Calculated properties

At the PBE0 level, yttrium iron garnet (Fe5Y3O12) shows a calculated direct gap Eg^dir of 4.11 eV. Experiment gives it a band gap of 3.0 eV.
At the HSE06+D3 level, RbBO2 in R-3c, rhombohedral shows a calculated direct gap Eg^dir of 5.85 eV.
At the BEEF-vdW level, SrNa2GeS4 in R3c, rhombohedral shows a calculated direct gap Eg^dir of 2.60 eV. In the lab, it shows a band gap of 3.8 eV (powder, optical absorption edge).
At the DFT-HSE06 level, beta-GeS2 in P2_1/c, monoclinic (remark: it relaxed far from the starting structure) shows a calculated direct gap Eg^dir of 3.52 eV.
At the G0W0 from r²SCAN level, rock salt NaBr (after r2SCAN+rVV10 structural relaxation) shows a calculated direct gap Eg^dir of 7.35 eV. Measurements on it find a band gap of 7.5 eV (NaCl structure, approximate value).
At the r²SCANh level, Ba3GeS5 in Pnma shows a calculated direct gap Eg^dir of 3.30 eV. Experiment gives Ba3GeS5 (Pnma) a band gap of 3.0 eV (orthorhombic, single crystal).
According to CAM-B3LYP, 3C-GaP (at the r2SCAN geometry) has a calculated direct gap Eg^dir of 5.28 eV. In experiments on it, the smallest direct gap is 2.74 eV.
At the vdW-DF-cx level, Cs2HgSn3S8 in P212121 shows a calculated direct gap Eg^dir of 1.51 eV. In the lab, Cs2HgSn3S8 (P212121) shows a band gap of 2.72 eV (orthorhombic).
At the HSE06, corrected for spin-orbit coupling level, Cs2TeI6 in Fm-3m, cubic shows a calculated direct gap Eg^dir of 2.04 eV.
According to PBE0, KTaO3 in Pm-3m (on the r2SCAN structure) has a calculated direct gap Eg^dir of 4.96 eV. Experimentally, it has a smallest direct gap of 4.15 eV (295 K, spectroscopic ellipsometry).
According to r²SCANh, T′-CuNd2O4 in I4/mmm, tetragonal (cell and ions relaxed in r2SCAN+U) (remark: 4f levels left out) has a calculated direct gap Eg^dir of 2.10 eV.
According to r²SCAN0, BiCu3O2(SeO3)2Cl in Pmmn has a calculated direct gap Eg^dir of 4.77 eV.